In the lab, Cu (Fm-3m) shows a band gap of 0 eV (a metal, no gap). 4H-Cu in P63/mmc was studied in vdW-DF2, where its calculated bandgap equals 0.00 eV.
Within WC, Ti2CdPb in Pmmm is found to have a calculated bandgap of 0.00 eV.
Experimentally, GeO2 (rutile, P42/mnm) at ambient pressure has a band gap of 4.6 eV. pyrite-type GeO2 (at 3 GPa) was studied in DFT (PBE), where its calculated bandgap equals 1.27 eV.
A free-standing 2D crystal of GaSbSe3 was studied in rev-vdW-DF2, where its calculated bandgap equals 0.46 eV.
Hf2ZrSiO8 in Cmm2 was studied in DFT (r2SCAN), where its calculated bandgap equals 3.14 eV.
Within HSE06@PBE, Cs4SeS4 in P-43m (+4.5% biaxial strain in the (111) plane) is found to have a calculated bandgap of 1.97 eV.
BiAs in F-43m was studied in DFT (PBEsol), where its calculated bandgap equals 0.00 eV.
MoSTe in R3m (+2% [1-100] uniaxial strain, lateral dimensions fixed) was studied in HSE06@PBE, where its calculated bandgap equals 0.87 eV.
Experimentally, unstrained OsSi (P213) has a band gap of 0.34 eV (direct). Within DFT (r2SCAN), OsSi in Pm-3m (+3% shear deformation between [110] and [001]) is found to have a calculated bandgap of 0.00 eV.
Measurements on unstrained Sb2Te3 (R-3m) find a band gap of 0.3 eV (300 K). Within hybrid DFT (HSE06), Sb2Te3 in R-3m (+4.5% [11-20] uniaxial strain, lateral dimensions fixed) (remark: doubtful: the step to a band edge, which was taken from another method's bands, may not hold here) is found to have a calculated bandgap of 0.00 eV.
Hg3SSe2 in Imm2 was studied in PBE+D3(BJ), where its calculated bandgap equals 0.00 eV.
Pb2SnS3 in P-3m1 was studied in LAK, where its calculated bandgap equals 0.69 eV.